DFT results

GaCsS2-mC16, (001) surface plane, 8.3 Å thick / GGA-PBE / electron affinity (EA): 2.66 eV
Pb2TeS (P4/mmm) / GGA-PBE / maximum zone-centre phonon frequency ω_max of the modelled cell: 96.85 cm^-1
PtNiGe2 (Pmc21) / GGA-PBEsol / DOS near E_F (about ±0.2 eV): 0.303 states/eV per atom
NbTaLi2O6 (R-3), (11-20) surface plane, 10.4 Å thick / GGA-PBE (remark: doubtful: the cells may differ in a second way, such as a distortion that only some of them made, so their differences needn't come from the stated change) / E_vac − E_VBM: 6.81 eV
Cu2Ni (Fmmm) / GGA-PBEsol / DOS near E_F (about ±0.4 eV): 0.731 states/eV per atom
TiSe2 (C2/m) / PBE+D3(BJ) / mass per unit volume: 5.555 g/cc / average distance from each atom to its closest neighbor: 2.541 Å / mean Ti–neighbor distance (6 nearest neighbors): 2.541 Å; vs observed: TiSe2 (hexagonal, P-3m1): density = 5.26 g/cm³
cubic SbNa3, (110) surface plane, 8.0 Å thick / r²SCAN / surface energy per unit area: 0.47 J m-2
Ag2AlInTe4 (C2) / MS2 / average electron effective mass: 0.10 m_e
ScGe (Cmcm), (001) surface plane, 16.8 Å thick / GGA-PBE (remark: doubtful: it includes the strain energy of another functional's geometry) / surface energy per unit area: 1.13 J m-2
SnSi3 (R3m), (11-20) surface, 4.0 Å film, hydrogen-capped / HSEsol / calculated bandgap: 2.70 eV
MgCaF4 (P4/mmm), point defect Ag_Ca, substitution level 1/4 / vdW-DF2 (remark: doubtful: it includes the strain energy of another functional's geometry) / substitution energy E_sub: 9.50 eV
WIn5AlO12 (P1) / r²SCAN / volume per atom: 11.9 Å3/atom
Cr2F5 (C2/c) / LDA / lattice parameter a: 7.600 Å / b lattice parameter: 7.234 Å / cell parameter along the c axis: 6.982 Å; vs observed: a = 7.773, b = 7.54, c = 7.44 Å (single crystal, 295 K, single-crystal diffraction, on the paper's own axes)
Mo3NaS3 (P6_3/m), point defect Ag_Na, substitution level 1/4 / GGA-PBE (remark: doubtful) / substitution energy E_sub: 2.41 eV
InSc4Gd3O12 (P3m1) / MACE-MPA-0 (machine-learned potential) (remark: doubtful: the cell and its end members may not have kept one structure) / energy of mixing ΔE_mix (reference states: GdScO3 and ScInO3, both in space group P-3m1): 5.655 meV per atom
Sb2Se2Te (R3m), neutral Sb interstitial, under +2% of biaxial strain in the (0001) plane, 35-atom cell / revTPSS / calculated max. energy gap near E_F: 0.268 eV / calculated highest occupied to lowest unoccupied eigenvalue gap: 0.000 eV
AgInTe2 (R3m), neutral In vacancy, 28-atom cell / GGA-PBE / DOS near E_F (about ±0.4 eV): 0.353 states/eV per atom
GaInN2 (I-42d), (110) surface plane, 6.8 Å thick / GGA-PBEsol / electron affinity (EA): 4.52 eV
Mo3WS8 (Pmm2), point defect As_S (site 4 of 4), substitution level 1/16 / rev-vdW-DF2 / calculated max. energy gap near E_F: 0.605 eV / calculated highest occupied to lowest unoccupied eigenvalue gap: 0.000 eV
AgAlTe2 (I-42d), Hg substituting for Ag, 12.5% Hg / r²SCAN / lattice parameter a: 6.460 Å / cell parameter along the c axis: 11.96 Å / ⟨d⟩ from the doped site to its 4 NNs: 2.959 Å / relative change in mean atomic volume: 1.711 %
Ga4Al2As5Sb (P3m1), neutral As-on-Ga antisite (site 4 of 4), 36-atom cell / GGA-PBE (remark: doubtful) / cell spin magnetic moment: 0.110 Bohr magnetons / maximum atom-resolved spin moment: 0.012 Bohr magnetons
beta-Sn3N4 (P6_3/m), (0001) surface plane, 3.5 Å thick / PET-OMat-S (machine-learned potential) / surface energy per unit area: 0.79 J m-2
SrB6 (Pm-3m) / GGA-PBEsol / volume per atom: 10.4 Å3/atom
ReMoTa2S8 (Cm), two-dimensional crystal, 2-layer slab / PBE+D3(BJ) / calculated bandgap: 0.00 eV
NbTa2Ti2HfN6 (Pmm2) / GGA-PBE / formation energy per atom: -1.30 eV per atom
HfSiC2 (R3m) / RPBE / calculated bandgap: 1.32 eV
InAl5As5P (Cm) / MS2 (remark: doubtful: it includes the strain energy of another functional's geometry) / formation energy per atom: -0.55 eV per atom
Na2LiBi3S6 (C2/m) / HSE06@PBE / calculated bandgap: 2.07 eV
GaB4N5 (R3m), C substituting for N (site 1 of 5), 6.67% C / GGA-PBEsol (remark: doubtful) / calculated max. energy gap near E_F: 1.266 eV
NiAs2, slab cut parallel to the (001) plane, ca. 9 Å thick, outermost nickel exchanged for cobalt / GGA-PBEsol / work function: 4.81 eV
Al2BiScO6 (R3), point defect Vac_Bi×, 40-atom supercell, elemental reference states / LAK (remark: doubtful: it includes the strain energy of another functional's geometry) / energy of formation: 5.29 eV
Pt3TeSe5 (R3) / SevenNet-l3i5 (machine-learned potential) (remark: doubtful: it includes the strain energy of another functional's geometry) / formation energy per atom: -0.35 eV per atom